DFT results

compound	symmetry	case	experiment	theory	computed direct gap Eg,dir [eV]
Sc5InN6	P2/m	-	-	PBEsol0	2.210
Hf2S3Se	P3m1	-	-	HSEsol	2.120
InBiS2Te	Imm2	-	-	r2SCAN+D4	1.397
Hf3Sr2BaO9	P-3m1	-	-	DFT-LDA	3.728
wurtzite BeTe	-	-	BeTe (F-43m): smallest direct gap 4.2 eV	DFT-LDA	2.828
Al4PAs2Sb	Amm2	on the lattice of Ga4PAs2Sb	-	DFT (PBEsol)	0.622
SnCs2I6	Fm-3m	(001)-plane biaxial strain: +1.5%, cell clamped out of plane	-	HSEsol	0.721
ZnCd2Se3	I-4m2	-	ZnCd2Se3 (alloy, P63mc): band gap 1.99 eV (295 K, photoluminescence)	DFT (PBE)	0.603
wurtzite AlAs	P63mc	+3% biaxial strain in the (0001) plane, other dimensions held	unstrained AlAs (cubic, F-43m): smallest direct gap 2.95 eV	DFT (PBE)	1.211
GaAl2InO6	R3	+0.75% shear strain between [1-100] and [0001]	-	HSE06@PBE	5.116
cubic perovskite ZrSrO3	-	(111)-plane biaxial strain: +3%	-	B3LYP	5.146
Al2InGaN4	P4/mmm	-	-	DFT (PBEsol)	2.284
Sc2AlN3	C2/c	+1% biaxial strain in the (100) plane	-	DFT-LDA	1.429
GaInSSe	R3m	-	-	r2SCAN+D3(BJ)	1.304
Ga2In2SSe3	P3m1	-	-	HSE06@PBE	1.092
ZnMg2S3	P-3m1	-	-	GW (G₀W₀@PBE)	3.324
cubic ZnRbF3	-	+1.5% [110]/[001] shear strain	-	GW (G₀W₀@PBE)	8.334
ZrAl2PbO6	R32	-	-	DFT (PBE)	2.850
theta-Al2O3	C2/m	-	Al2O3 (α, R-3c): band gap 8.8 eV (300 K)	DFT (PBEsol)	4.995
Zr2SnBaO6	Amm2	-	-	HSE06 hybrid DFT	4.528
In2TeSe	Cm	-	-	PBE+D4	0.196
GeSiO4	P321	-2.4% biaxial strain in the (0001) plane, other dimensions held	-	HSE06@PBE	6.064
InGaTe2	-	sheet	-	HSE03	2.098
ZrHfO4	I41/a	-	-	DFT (PBE)	4.358